Computed values

SevenNet-l3i5 (machine-learned potential) gives SrMg (Pm-3m, no. 221) (on the lattice of SrHg) a shear modulus (VRH average) of 10.49 GPa, an E_Hill of 28.33 GPa, a c11 of 37.94 GPa, a c12 of 28.38 GPa, a c44 of 17.63 GPa and a Poisson's ratio (Voigt–Reuss–Hill average) of 0.350.
GGA-PBE gives Ba3Ti2SnO9 (Cmmm, no. 65) (-1% biaxial strain in the (001) plane) a largest Ti–ligand distance in the first coordination shell of 2.059 Å and an ε⊥ (normal to the (001) plane) of 0.734 %.
revPBE predicts that lanthanum monoarsenide (Fm-3m, no. 225) (on the lattice of LaP) (remark: without LO-TO splitting) has a top zone-centre optical mode of 148 cm^-1.
GGA-PBE gives IrOS (Cmmm, no. 65) a ΔEf of -0.38 eV/atom.
MACE-MPA-0 (machine-learned potential) predicts that Bi2PbTiO6 (Pmm2, no. 25) (remark: without LO-TO splitting) has a top zone-centre optical mode of 931 cm^-1.
r²SCAN gives rutile-type tungsten(IV) oxide an electronic DOS in a window of about ±0.2 eV centered on the Fermi energy of 0.268 states/eV per atom.
PET-OMat-S (machine-learned potential) predicts that In2GaAl3P6 (P-4m2) has a volume per atom of 22.6 Å³/atom.
PW91 predicts that ordered Ta0.2Nb0.8N (P-6m2, no. 187) (+1.5% biaxial strain in the (0001) plane, other dimensions held) has an electronic DOS in a window of about ±0.2 eV centered on the Fermi energy of 0.111 states/eV per atom.
SCAN gives TaW3Mo2N6 (P3m1, no. 156) (-0.8% biaxial strain in the (0001) plane) an electronic DOS in a window of about ±0.4 eV centered on the Fermi energy of 0.477 states/eV per atom.
r²SCAN predicts that a two-dimensional (2D) nanosheet of CuBrCl has a net magnetization of 0.33 μB per atom.
GGA-PBE gives Hf3TaNb2C6 (P-3m1, no. 164) (+2.4% biaxial strain in the (11-20) plane) an a-axis length of 3.269 Å, a c of 16.22 Å, a D_calc of 10.97 g/cc, a mean nearest-neighbour distance of 2.278 Å, a shortest C–neighbor distance in the first coordination shell of 2.259 Å and a largest C–ligand distance in the first coordination shell of 2.376 Å.
vdW-DF-cx gives AlBNSb (Cm, no. 8) (-2.25% uniaxial strain along [010], other dimensions held) an electronic DOS in a window of about ±0.2 eV centered on the Fermi energy of 0.325 states/eV per atom.
rigid-ion Morse (force field) predicts that calcium magnesium dioxide (P4/mmm, no. 123) has a volume per atom of 12.0 Å³/atom.
GGA-PBEsol gives Hg6Si2O7 (C2/m, no. 12) (-0.5% uniaxial strain along [010]) a volume per atom of 16.8 Å³/atom. Experimentally, unstrained Hg6Si2O7 (C2/m) has a volume of 16.74 Å³/atom (diffraction).
GGA-PBEsol predicts that K2ScBO4 (F-43m, no. 216) has a me* of 0.46 mₑ.
PET-OMAD-S+D3(BJ) (machine-learned potential) gives Al6P4SbAs (Cm, no. 8) a K0 of 79 GPa.
rev-vdW-DF2 gives H2NiO2 (P-3m1, no. 164) (started as C2/m) a ΔEf of -0.90 eV/atom. Experimentally, it has a formation enthalpy of -129.1 kcal/mol (298 K, EMF and calorimetry).
LDA gives In4AlP4As (Imm2) a theoretical band gap of 0.67 eV.
GGA-PBEsol predicts that Na6S5O (P31m, no. 157) (+3.6% biaxial strain in the (0001) plane, other dimensions held) has a me* of 0.34 mₑ.
GGA-PBE predicts that FeNi2ZnAl2 (Pm, no. 6) (+1% uniaxial strain along [001]) has an electronic DOS in a window of about ±0.4 eV centered on the Fermi energy of 0.623 states/eV per atom, a near-EF spin polarization of -11.38 %, a maximum site-projected spin moment of 0.829 μB, a strain energy of 0.682 meV atom⁻¹ and an axial stress under uniaxial loading (tensile positive) of 1.707 GPa.
optB88-vdW predicts that ordered RuGe0.5Si0.5 (P21, no. 4) (+0.8% uniaxial strain along [001]) (remark: doubtful: the gap is so narrow that the bands may be crossed or inverted) has a theoretical band gap of 0.12 eV. As measured, unstrained RuGe0.5Si0.5 (alloy, P213) has a band gap of 0.2 eV (electrical transport).
SevenNet-0 (machine-learned potential) gives SnGe2Te3 (I4/mmm, no. 139) a ΔEf of -0.16 eV/atom.
LDA predicts that Cd3Br4Cl2 (P-1, no. 2) (-1.2% biaxial strain in the (100) plane) has a volume per atom of 26.0 Å³/atom.
MACE-MPA-0 (machine-learned potential) gives ordered Mg0.5Cd0.25Zn0.25Te (Cm, no. 8) a K0 of 36 GPa.
GGA-PBEsol gives Zn2SnSiO6 (R3) a volume per atom of 10.2 Å³/atom.
GGA-PBE predicts that KLaTi2O6 (Amm2, no. 38) (+1.12% shear strain between [100] and [001]) (remark: doubtful) has an orientationally averaged effective hole mass (harmonic average) of 1.287 mₑ.
PBE+U gives FeGaAlO4 (Imma, no. 74) a net magnetization of 0.00 μB per atom.
non-SCC DFTB (tight binding) predicts that α-cristobalite SiO2 (P43212) (-1% uniaxial strain along [110]) has a volume per atom of 13.4 Å³/atom. When unstrained SiO2 (P41212) is measured, the volume is 14.36 Å³/atom (301 K, diffraction).
GGA-PBEsol predicts that Ti4AlC2As (P-6m2) (+2% uniaxial strain along [1-100]) has an electronic DOS in a window of about ±0.2 eV centered on the Fermi energy of 0.515 states/eV per atom, a strain energy of 2.886 meV atom⁻¹ and an axial stress under uniaxial loading (tensile positive) of 3.257 GPa.
GGA-PBE predicts that Ni3AuCu2Sn2 (Pm, no. 6) (remark: doubtful: it includes the strain energy of another functional's geometry) has a ΔEf of -0.05 eV/atom.
revTPSS predicts that ScIn2GaN4 (Cm) (remark: doubtful) has an orientationally averaged effective hole mass (harmonic average) of 1.229 mₑ.
PBE+D3(BJ) predicts that TaNbW2S4Se4 (P-6m2) has a min. optical phonon freq. at Γ (imag. as negative) of 15.37 cm^-1.